{"compound": "γ-Ni31Si12", "method": "PBE0", "bulk modulus B0 [GPa]": 220}
{"compound": "alpha-copper indium diselenide", "method": "optB86b-vdW", "cell length a [Å]": 5.824, "c-axis length [Å]": 11.726, "expt.": "a = 5.782 Å (chalcopyrite)"}
{"compound": "Fe2P (diiron phosphide)", "space_group": "P-62m, No. 189", "method": "BLYP", "cell length a [Å]": 5.891, "c-axis length [Å]": 3.500, "expt.": "a = 5.864, c = 3.46 Å (C22 type, X-ray diffraction)"}
{"compound": "CdI2-type VCl2", "space_group": "P-3m1", "method": "r2SCAN-L", "remark": "in its own antiferromagnetic order", "total magnetic moment per atom [μ_B/atom]": 0.00}
{"compound": "Pd(IO3)2 (palladium iodate)", "space_group": "Pbca, No. 61", "method": "revPBE+D3", "cell length a [Å]": 5.812, "b-axis lattice constant [Å]": 6.037, "c-axis length [Å]": 15.217, "expt.": "a = 5.839, b = 6.037, c = 15.071 Å (293 K, diffraction, on the paper's own axes)"}
{"compound": "perovskite YTiO3", "method": "vdW-DF3-opt2", "remark": "the same as without the splitting, since it is a metal in vdW-DF3-opt2", "ω_max(Γ) with LO-TO splitting [cm⁻¹]": 536}
{"compound": "kyawthuite (bismuth antimonate)", "method": "AM05", "average volume per atom [Å³ per atom]": 13.3, "expt.": "volume 12.86 Å³/atom (293 K, diffraction)"}
{"compound": "wolframite-type magnesium tungstate", "method": "optB86b-vdW", "average volume per atom [Å³ per atom]": 11.1, "expt.": "volume 10.98 Å³/atom (diffraction)"}
{"compound": "Nd2Zr2O7", "space_group": "Fd-3m", "method": "SCAN", "formation energy from the elements [eV atom⁻¹]": -3.79, "expt.": "formation enthalpy -967.24 kcal/mol (298 K)"}
{"compound": "mullite-type BiMn2O5", "method": "r2SCAN+U", "calculated band gap [eV]": 1.57, "expt.": "band gap 1.2 eV (approximate value)"}
{"compound": "tenorite (cupric oxide)", "method": "BLYP", "average volume per atom [Å³ per atom]": 11.6, "expt.": "volume 10.13 Å³/atom (diffraction)"}
{"compound": "Re2P", "space_group": "Pnma, No. 62", "method": "DFT (LDA)", "average volume per atom [Å³ per atom]": 13.3, "expt.": "volume 13.62 Å³/atom (diffraction)"}
{"compound": "foordite tin niobate", "method": "revPBE+D3", "average volume per atom [Å³ per atom]": 13.0, "expt.": "volume 12.87 Å³/atom (diffraction)"}
{"compound": "LiFePO4 (LFP)", "space_group": "Pnma, No. 62", "system": "based on the r²SCAN + U crystal structure", "method": "PBEsol with its own U and V", "local spin moment on Fe [μ_B]": 3.44, "expt.": "ordered moment 4.09 μB (olivine, orthorhombic, for Fe, quoted from earlier work)"}
{"compound": "spinel cobalt chromite", "space_group": "Fd-3m, No. 227", "method": "AM05", "cell length a [Å]": 8.218, "expt.": "a = 8.33 Å (spinel)"}
{"compound": "xenotime terbium phosphate", "method": "B3LYP", "bulk modulus B0 [GPa]": 140}